We ran GFN1-xTB (tight binding) on GeSi7C8 [R3m, no. 160] (-3% uniaxial strain along [0001], other dimensions held) and found that its hole mass (harmonic mean over directions) is 0.780 m_e.
When TiVC2 [R-3m] (+3.38% shear strain between [1-100] and [0001]) is calculated with LDA (VWN), the density of states within about 0.2 eV of the Fermi level is 0.423 states/eV per atom and the mean Fermi velocity is 4.003 10⁵ m/s.
When WReSSe3 [P3m1, no. 156] is calculated with MACE-MPA-0 (machine-learned potential) (remark: doubtful: it includes the strain energy of another functional's geometry), the energy of formation is -0.35 eV/atom.
We ran r2SCAN meta-GGA on ZrCoSb [F-43m, no. 216] (on the lattice of ZrCoBi) (remark: without LO-TO splitting) and found that its top optical phonon is 209 cm-1.
We ran MACE-MPA-0 (machine-learned potential) on HfZr4N5 [I4/m] and found that its volume is 12.1 Å³/atom.
We ran PET-OMat-S (machine-learned potential) on AuInSn [F-43m, no. 216] (remark: without LO-TO splitting) and found that its top optical phonon is 104 cm-1.
When Cd2P2O7 [C2/m, no. 12] is calculated with PET-MAD-S 1.6 (machine-learned potential), the volume is 12.5 Å³/atom. Measurements on Cd2P2O7 (P-1) find a volume of 12.12 Å³/atom (292 K, diffraction).
We ran DFT (PBE) on SrTl [Pm-3m, no. 221] (+2.4% biaxial strain in the (001) plane) (remark: without LO-TO splitting) and found that its top optical phonon is 83 cm-1.